Simulation summary

- YAG (yttrium aluminum garnet) [Ia-3d]: DFT-r2SCAN (remark: without LO-TO splitting) highest-frequency Γ mode without LO–TO splitting 867 cm-1 [lab value: highest zone-centre phonon 857 cm⁻¹ (garnet, powder, 300 K, Raman spectroscopy)]
- gamma-barium metaphosphate: DFT-r2SCAN (remark: without LO-TO splitting) highest-frequency Γ mode without LO–TO splitting 1297 cm-1
- AuBaF6 [P-1]: DFT-r2SCAN (remark: without LO-TO splitting) highest-frequency Γ mode without LO–TO splitting 573 cm-1
- FPrS [P4/nmm]: DFT-r2SCAN (remark: without LO-TO splitting) highest-frequency Γ mode without LO–TO splitting 348 cm-1
- As2HgK4 [R-3m]: r²SCAN+rVV10 (remark: without LO-TO splitting) highest-frequency Γ mode without LO–TO splitting 232 cm-1
- FeH10C8O12 [P-1]: r²SCAN+U+rVV10 (remark: has imaginary modes; without LO-TO splitting) highest-frequency Γ mode without LO–TO splitting 3472 cm-1
- AgInO5Se [C2/c]: DFT-r2SCAN (remark: has imaginary modes; without LO-TO splitting) highest-frequency Γ mode without LO–TO splitting 863 cm-1
- Ho2(C2O4)(HPO3)2·4H2O [P-1]: DFT-r2SCAN (remark: without LO-TO splitting) highest-frequency Γ mode without LO–TO splitting 3687 cm-1